Crystal; Space group; Case; Method; Remark; Result; experiment
CaF6Re; R-3, no. 148; -1.6% strain applied along the [0001] axis; DFT (PBEsol); -; "lattice constant c 14.36 Å; mean distance to the nearest neighbour 1.988 Å; shortest distance from F to its first shell of neighbours 1.952 Å; longest distance from F to its first shell of neighbours 1.952 Å"; -
Fe4CoNi3; P4mm; +1% biaxial strain in the (100) plane; DFT (PBEsol); -; "lattice constant c 14.65 Å; density 8.719 g/cm³; mean distance to the nearest neighbour 2.422 Å; shortest distance from Co to its first shell of neighbours 2.422 Å; longest distance from Co to its first shell of neighbours 2.527 Å; strain normal to the (100) plane -0.606 %"; -
HfMoSi4Ti4; P4/m, no. 83; -2.4% strain applied along the [110] axis; r2SCAN meta-GGA; -; "lattice constant c 3.451 Å; density 6.308 g/cm³; mean distance to the nearest neighbour 2.490 Å; shortest distance from Ti to its first shell of neighbours 2.542 Å; longest distance from Ti to its first shell of neighbours 2.704 Å; mean transverse strain 0.799 %"; -
SeSnTe; I212121, no. 24; -; HSE06 hybrid DFT; doubtful: two programs disagree under PBEsol; lattice constant c 10.82 Å; -
GdCuSi; P63/mmc; -4.5% biaxial strain in the (10-10) plane; DFT (PBEsol); -; "lattice constant c 7.204 Å; density 7.963 g/cm³; mean distance to the nearest neighbour 2.525 Å; shortest distance from Cu to its first shell of neighbours 2.327 Å; longest distance from Cu to its first shell of neighbours 2.420 Å; strain normal to the (10-10) plane 2.938 %"; -
MgIr2Sn2; P4/nmm; -; r2SCAN meta-GGA; -; "lattice constant c 11.34 Å; shortest distance from Ir to another atom 2.561 Å"; -
AuMnS4Zr; Imma, no. 74; -; r2SCAN meta-GGA; doubtful: two programs disagree under PBEsol; "lattice constant c 10.20 Å; mean distance from the Au site to its 4 nearest neighbours 2.471 Å"; -
Cu12FeIn3; P4/mmm, no. 123; +3% strain applied along the [100] axis; DFT (PBEsol); -; "lattice constant c 13.96 Å; density 9.194 g/cm³; mean distance to the nearest neighbour 2.571 Å; shortest distance from Fe to its first shell of neighbours 2.458 Å; longest distance from Fe to its first shell of neighbours 2.743 Å; mean transverse strain -1.205 %"; -
Cu4O3; I41/amd, no. 141; -0.75% strain applied along the [100] axis; r2SCAN meta-GGA; -; "lattice constant c 9.880 Å; density 6.076 g/cm³; mean distance to the nearest neighbour 1.859 Å; shortest distance from Cu to its first shell of neighbours 1.826 Å; longest distance from Cu to its first shell of neighbours 1.980 Å; mean transverse strain 0.186 %"; "unstrained Cu4O3 (paramelaconite, I41/amd): a = 5.837, c = 9.932 Å; unstrained Cu4O3 (paramelaconite, tetragonal, I41/amd): density = 6.04 g/cm³"
hcp Mg; P63/mmc; +1% biaxial strain in the (0001) plane; r2SCAN meta-GGA; doubtful: the k-mesh, or the interpolation on it, may be too coarse; "lattice constant c 5.122 Å; density 1.774 g/cm³; mean distance to the nearest neighbour 3.159 Å; shortest distance from Mg to its first shell of neighbours 3.159 Å; strain normal to the (0001) plane -0.510 %"; "unstrained Mg (cph, P63/mmc): a = 3.21, c = 5.21 Å; unstrained Mg (hcp, P63/mmc): density = 1.738 g/cm³ (293 K)"
AlMo4N2Ru; P-6m2, no. 187; -1.5% strain applied along the [11-20] axis; r2SCAN meta-GGA; -; "lattice constant c 14.65 Å; density 8.928 g/cm³; mean distance to the nearest neighbour 2.300 Å; shortest distance from N to its first shell of neighbours 2.134 Å; longest distance from N to its first shell of neighbours 2.193 Å; mean transverse strain 0.527 %"; -
scheelite O4ScV; -; -2.4% strain applied along the [110] axis; HSE06 hybrid DFT; -; "lattice constant c 10.69 Å; density 4.263 g/cm³; mean distance to the nearest neighbour 1.791 Å; shortest distance from O to its first shell of neighbours 1.700 Å; longest distance from O to its first shell of neighbours 1.735 Å; mean transverse strain 0.966 %"; unstrained O4ScV (I41/amd): density = 3600 kg/m³
Al2NiRu; P4/mmm, no. 123; +1% (100) biaxial strain; r2SCAN meta-GGA; -; "lattice constant c 3.042 Å; density 7.005 g/cm³; mean distance to the nearest neighbour 2.532 Å; shortest distance from Ni to its first shell of neighbours 2.532 Å; longest distance from Ni to its first shell of neighbours 2.558 Å; strain normal to the (100) plane -0.627 %"; -
AuCo2Sn; P4/mmm, no. 123; +1% (100) biaxial strain; DFT (PBEsol); -; "lattice constant c 3.556 Å; density 12.69 g/cm³; mean distance to the nearest neighbour 2.660 Å; shortest distance from Au to its first shell of neighbours 2.660 Å; longest distance from Au to its first shell of neighbours 2.825 Å; strain normal to the (100) plane -0.910 %"; -
Au2P2Sn; P-3m1, no. 164; -; r2SCAN meta-GGA; doubtful; lattice constant c 7.264 Å; -
thiourea (CH4N2S); Pnma, no. 62; -1.2% strain applied along the [001] axis; HSE06+D3; doubtful: the cell may not be fully relaxed; "lattice constant c 5.416 Å; mean transverse strain 0.513 %"; CH4N2S (Pnma): a = 7.657, b = 8.588, c = 5.485 Å (diffraction, on the paper's own axes)
AsLiMn; P4/nmm, no. 129; -0.5% (100) biaxial strain; DFT (PBEsol); -; "lattice constant c 6.008 Å; density 4.576 g/cm³; mean distance to the nearest neighbour 2.505 Å; shortest distance from Mn to its first shell of neighbours 2.462 Å; longest distance from Mn to its first shell of neighbours 2.467 Å; strain normal to the (100) plane 0.274 %"; "unstrained AsLiMn (LiMnP type, P4/nmm): density = 4.02 g/cm³ (measured density); unstrained AsLiMn (P4/nmm): a = 4.263, c = 6.179 Å (neutron powder diffraction)"
SnV; P6/mmm, no. 191; +2% (10-10) biaxial strain; r2SCAN meta-GGA; -; "lattice constant c 4.715 Å; density 6.941 g/cm³; mean distance to the nearest neighbour 2.750 Å; shortest distance from V to its first shell of neighbours 2.709 Å; longest distance from V to its first shell of neighbours 2.838 Å; strain normal to the (10-10) plane -1.189 %"; -
Al3AsGaSb3; P3m1, no. 156; -1% (10-10) biaxial strain; DFT (PBEsol); -; "lattice constant c 13.92 Å; density 4.490 g/cm³; mean distance to the nearest neighbour 2.577 Å; shortest distance from Sb to its first shell of neighbours 2.624 Å; longest distance from Sb to its first shell of neighbours 2.653 Å; strain normal to the (10-10) plane 0.720 %"; -
CO2-III; -; -; HSE06+D3; -; "lattice constant c 6.561 Å; density 1.605 g/cm³; mean distance to the nearest neighbour 1.162 Å; shortest distance from C to its first shell of neighbours 1.162 Å; longest distance from C to its first shell of neighbours 1.162 Å"; CO2 (solid, Pa-3): density = 1.56 g/cm³ (solid)
Bi3Li4SbSr4; I4mm, no. 107; +0.75% strain applied along the [100] axis; HSE06 hybrid DFT; -; "lattice constant c 14.95 Å; density 5.383 g/cm³; mean distance to the nearest neighbour 3.069 Å; shortest distance from Sb to its first shell of neighbours 2.894 Å; longest distance from Sb to its first shell of neighbours 2.894 Å; mean transverse strain -0.192 %"; -
CdPb4S4Te; I4/m, no. 87; -0.5% strain applied along the [100] axis; HSE06 hybrid DFT; -; "lattice constant c 5.985 Å; density 7.345 g/cm³; mean distance to the nearest neighbour 2.797 Å; shortest distance from Pb to its first shell of neighbours 2.769 Å; longest distance from Pb to its first shell of neighbours 3.360 Å; mean transverse strain 0.131 %"; -
Na4O5Te; I4, no. 79; +1% (110) biaxial strain; HSE06 hybrid DFT; -; "lattice constant c 4.902 Å; density 3.781 g/cm³; mean distance to the nearest neighbour 2.058 Å; shortest distance from Na to its first shell of neighbours 2.296 Å; longest distance from Na to its first shell of neighbours 2.830 Å; strain normal to the (110) plane -0.354 %"; -
CrMo4Si3; I4/mcm, no. 140; +1% (100) biaxial strain; r2SCAN meta-GGA; -; "lattice constant c 4.820 Å; density 7.792 g/cm³; mean distance to the nearest neighbour 2.493 Å; shortest distance from Cr to its first shell of neighbours 2.410 Å; longest distance from Cr to its first shell of neighbours 2.471 Å; strain normal to the (100) plane -0.744 %"; -